First-principles data

When a (1 1 0) slab of zinc indium gallium oxide Zn10InGa3O16 (P2/m, no. 10) is calculated with r²SCAN, the ionisation energy is 5.8 eV.
We ran HSE on Ca4SnAs4 (P212121) and found that its calculated lowest direct bandgap is 1.40 eV and its calculated Eg (with SOC) is 1.24 eV.
When CdSn3O7 (P-1) is calculated with r²SCAN, the shear modulus G is 64 GPa and the tensile modulus is 170 GPa.
When HfCoGa intermetallic (P-62m, no. 189) is calculated with r²SCAN, the cell volume per atom is 15 A^3/atom.
When a (20-23) slab of titanium tungsten carbide TiW4C5 (P6_3/mmc, no. 194) is calculated with r²SCAN, the surface energy per unit area is 3.6 J/m2.
When the strontium calcium chromium oxide Sr8Ca7CrO16 (P-1, no. 2) is calculated with r²SCAN, the shear modulus G is 62 GPa and the tensile modulus is 153 GPa.
We ran r²SCAN on the scandium sulfide Sc2S3 (Pnma, no. 62) and found that its cell volume per atom is 18 A^3/atom.
When the scandium gallium oxide ScGaO3 (C2/m, no. 12) is calculated with HSE, the calculated lowest direct bandgap is 5.31 eV.
We ran r2SCAN+rVV10 on TaNi2TeSe (Pnma, no. 62) and found that its magnetic moment per atom is 0.0 μ_B/atom.
When CsTaW8Se6S12 (P6_3/mmc, no. 194) is calculated with r2SCAN+rVV10, the formation energy from the elements is -0.9 eV/atom.
When Cu2O (I4/mmm) is calculated with r²SCAN, the calculated density is 6.19 g/cm³, the energy above the convex hull of competing phases is 170 meV atom⁻¹ and the atomisation energy per atom is 3.89 eV/atom. Measurements on Cu2O (Pn-3m) find a cohesive energy of 3.77 eV per atom (heats of formation). Measurements on Cu2O (cubic, Pn-3m) find a density of 6 g/cm³ (298 K).
We ran r²SCAN on La5Ir2O12 (C2/m) and found that its Wulff shape elongation is 1.09, its flatness of the Wulff construction is 1.3, its relative area of the most exposed facet family in the Wulff construction is 45 %, its mean specific surface energy of the Wulff polyhedron is 0.99 J/m2, its E_form (5 nm NP) is -2.682 eV/atom and its sphericity of the Wulff shape is 0.90.
We ran r²SCAN on Sc6Ta3C6S2Br (P-3m1, no. 164) and found that its calculated density is 6.86 g/cm³, its energy above the convex hull of competing phases is 11 meV atom⁻¹, its atomisation energy per atom is 6.83 eV/atom and its DOS at the Fermi level is 0.25 per eV per atom.
We ran r²SCAN on K5Mo3O11(OH) (P-1, no. 2) and found that its calculated lowest direct bandgap is 4.15 eV.
We ran a learned potential, on slabs that it relaxed and DFT didn't on K2Si2O5 (I4/m, no. 87) and found that its weighted surface energy ⟨γ⟩ from the Wulff construction (slabs optimised with an ML potential, not with DFT) is 0.46 J/m2, its Wulff area fraction of the main facet family from slabs relaxed with a machine-learning potential but not with DFT is 73 %, its equilibrium morphology flatness from MLFF-optimised slabs without DFT re-optimisation is 1, its elongation of the Wulff polyhedron based on surface slabs relaxed by a machine-learned force field instead of DFT is 2.37 and its Wulff shape sphericity (MLIP-relaxed slabs, no DFT relaxation) is 0.80.
When the lithium indium sulfide LiInS2 (I4_1/amd, no. 141) is calculated with r²SCAN, the shallow-donor binding energy in the hydrogenic effective-mass approximation is 8.13 meV, the effective Bohr radius of a hydrogenic donor is 26.1 Å and the effective static dielectric constant seen by a point charge is 33.7.
We ran r²SCAN on MgSb2O5 (P-1, no. 2) and found that its shear modulus G is 19 GPa and its tensile modulus is 46 GPa.
We ran rev-vdW-DF2 on AuGa8Br8Cl7 (P1, no. 1) and found that its calculated lowest direct bandgap is 1.71 eV.
When the niobium nickel silicide Nb2Ni3Si (R-3m, no. 166) is calculated with r²SCAN, the mean E_vac for a set of vacancies is 2.41 eV.
We ran r2SCAN+rVV10 on Ag6Be2GaSn2MoTe12 (Fmm2, no. 42) (remark: the magnetic order is undecided) and found that its magnetic moment per atom is 0.0 μ_B/atom.
When the rhodium platinum arsenide RhPtAs (P-62m, no. 189) is calculated with r²SCAN, the formation energy from the elements is -0.2 eV/atom.
We ran r²SCAN on the (0001) surface of Co3GaGe2 (P6/mmm) (slab: large) and found that its r2SCAN-calculated adsorption energy E_ads for COOH is -1.16 eV, its r2SCAN-calculated adsorption energy E_ads for HCOO is -1.42 eV and its COOH adsorption energy minus HCOO adsorption energy with the r2SCAN meta-GGA functional is 0.26 eV.
We ran HSE on InAs3O6 (P-1, no. 2) and found that its calculated energy band gap is 4.4 eV.
When the lanthanum bismuth oxide La3BiO3 (P4_2/mnm, no. 136) is calculated with r²SCAN, the calculated density is 7.06 g/cm³, the energy above the convex hull of competing phases is 17 meV atom⁻¹ and the atomisation energy per atom is 6.24 eV/atom.
When the potassium titanium antimonide KTi6Sb8 (P6/mmm, no. 191) is calculated with r2SCAN+rVV10, the formation energy from the elements is -0.5 eV/atom.
We ran DFT-LDA on Zr4IrPt3Au4 intermetallic (Amm2, no. 38) and found that its formation energy from the elements is -0.9 eV/atom.
We ran r²SCAN on TiS (P-6m2) and found that its calculated density is 4.47 g/cm³, its energy above the convex hull of competing phases is -124 meV atom⁻¹, its atomisation energy per atom is 5.47 eV/atom and its DOS at the Fermi level is 0.15 per eV per atom. In the lab, TiS (hexagonal, P63/mmc) shows a density of 4.46 g/cm³ (theoretical density).
We ran r²SCAN on the neodymium boride NdB6 (Pm-3m, no. 221) and found that its bulk elastic modulus is 182 GPa. Experiment gives it a bulk modulus of 205 GPa (single crystal, 200 K, ultrasonic).
When the scandium aluminum oxide ScAlO3 (Pnma, no. 62) is calculated with r²SCAN, the cell volume per atom is 10 A^3/atom. When ScAlO3 (Pnma) is measured, the volume is 9.30 Å³/atom (diffraction).
We ran r²SCAN on CsNa4Ca2Lu9O18 (C2/m, no. 12) and found that its calculated density is 6.81 g/cm³ and its atomisation energy per atom is 6.17 eV/atom.
When MgAgAs-type TiPtGe is calculated with r²SCAN, the formation energy from the elements is -1.0 eV/atom.
We ran r2SCAN+rVV10 on the magnesium vanadium sulfide Mg3VS4 (R-3m, no. 166) and found that its calculated density is 3.07 g/cm³, its energy above the convex hull of competing phases is 16 meV atom⁻¹ and its atomisation energy per atom is 4.43 eV/atom.